Simulation summary

Compound & Space group & experiment & Functional & Enthalpy of formation [eV/atom] \\
\hline
W$_7$VSr$_{24}$O$_{48}$ & #2 & - & r2SCANh & -2.9 \\
AuBe2 & Fd-3m & - & r2SCAN+rVV10 & -0.1 \\
Sn$_6$Fe$_6$Tb & #63 & - & DFT-r2SCAN & -0.1 \\
Ag$_3$CsSe$_2$ & #12 & - & r2SCAN+rVV10 & -0.5 \\
OsY$_2$C$_2$ & #62 & - & DFT-r2SCAN & -0.5 \\
BaNi10P6 & Pnma & - & DFT-r2SCAN & -0.7 \\
Zr$_8$GaBi$_{15}$O$_{40}$ & #1 & - & r2SCANh & -2.2 \\
Rh$_3$Ti$_4$ & #148 & - & DFT-r2SCAN & -0.7 \\
P2Te4O13 & P21/c & Te8O10(PO4)4 (phase not stated): formation enthalpy -5844 kJ/mol, or -1.5939 eV/atom (298 K) & r2SCAN+rVV10 & -1.6 \\
FePS & #14 & - & DFT-r2SCAN & -0.5 \\
rhombohedral Tm$_2$C$_3$N$_6$ & - & - & r2SCAN+rVV10 & -1.0 \\
Hf4Os7Ge6 & Im-3m & - & DFT-r2SCAN & -0.5 \\
Pt5AuS8 & F-43m & - & DFT-r2SCAN & -0.3 \\
Rh$_3$La$_4$ & #220 & - & r2SCAN+rVV10 & -0.7 \\
Pd6Au2Al & C2/m & - & DFT-r2SCAN & -0.3 \\
Al$_{31}$Au & #221 & - & DFT-r2SCAN & 0.0 \\
SiSe & #36 & - & r2SCAN+rVV10 & -0.3 \\
IrSr$_2$O$_4$ & #139 & - & DFT-r2SCAN & -2.2 \\
BiIn$_2$As & #122 & - & DFT-PBEsol & -0.1 \\
PtNiLa$_3$ & #11 & - & DFT-r2SCAN & -0.6 \\
NbTa$_2$ & #69 & - & DFT-r2SCAN & 0.0 \\
Sc2NbAlB8 & P6/mmm & - & DFT-r2SCAN & -0.7 \\
CdAg$_2$SiO$_4$ & #82 & - & r2SCAN+rVV10 & -1.5 \\
cubic BaF$_2$ & #225 & formation enthalpy -286.9 kcal/mol (single crystal, 298 K) & DFT-HSE06 & -4.0 \\
SnPd$_2$As & #14 & - & DFT-r2SCAN & -0.4 \\
cubic Laves phase Ir$_2$Y & - & formation enthalpy -178 kJ/mol (give or take 0.029, by direct-synthesis calorimetry) & revTPSS & -0.7 \\
SnHgCuAgS$_4$ & #82 & - & DFT-r2SCAN & -0.3 \\
chalcopyrite CuGaTe2 & I-42d & formation enthalpy -168.2 kJ/mol & DFT-PBEsol & -0.2 \\
OsCo & #51 & - & DFT-r2SCAN & 0.2 \\
SnPtBa & #62 & - & DFT-r2SCAN & -0.9 \\
Pt$_2$CoFe & #123 & - & DFT-r2SCAN & -0.3 \\
Pd$_7$La$_3$Ge$_4$ & #71 & - & DFT-r2SCAN & -0.8 \\